First-principles data

Within DFT (r2SCAN), Li2MgSnS4 (I-4) is found to have a calculated minimum direct band gap of 3.01 eV. hexagonal LiSiB (P63mc) was studied in DFT (r2SCAN), where its crystal density equals 2.45 g cm⁻³, its decomposition energy (negative if stable) equals 110 meV per atom and its cohesive energy equals 4.25 eV atom⁻¹. orthorhombic CuRbO (Cmcm) was studied in DFT-PBE, where its atomic volume equals 25 A^3/atom. Measurements on CuRbO (I4/m) find a volume of 22.12 Å³/atom (diffraction). Within hybrid DFT (HSE06), orthorhombic FeCoCsO4 (P2221) is found to have an Eg (HSE06) of 2.72 eV. příbramite (copper antimony diselenide) was studied in r²SCAN+D4, where its crystal density equals 6.05 g cm⁻³. rhombohedral MnZnO3 (R-3) was studied in DFT-PBE, where its atomic volume equals 10 A^3/atom. Within DFT (r2SCAN), orthorhombic NiCeGe (Pnma) is found to have a crystal density of 8.07 g cm⁻³, a decomposition energy (negative if stable) of -35 meV per atom, a cohesive energy of 4.91 eV atom⁻¹ and a Fermi-level density of states of 0.66 per eV per atom. Ruddlesden–Popper TiLaNaO4 was studied in DFT (r2SCAN), where its calculated minimum direct band gap equals 3.13 eV.